At the PET-OMat-S (machine-learned potential) level, SrCaIr4Ge4 in Cmmm (+0.5% biaxial strain in the (001) plane) shows a mean atomic volume of 19 Å³ per atom.

According to DFT-PBEsol, L21 Co2MnSn has a mean atomic volume of 13 Å³ per atom. As measured, it has a volume of 13.57 Å³/atom (diffraction).

At the DFT (LDA) level, Na2LiMoF6 in Fm-3m shows a mean atomic volume of 12 Å³ per atom.

At the hybrid DFT (HSE06) level, Cd2HgS2Te in P3m1 shows a mean atomic volume of 29 Å³ per atom.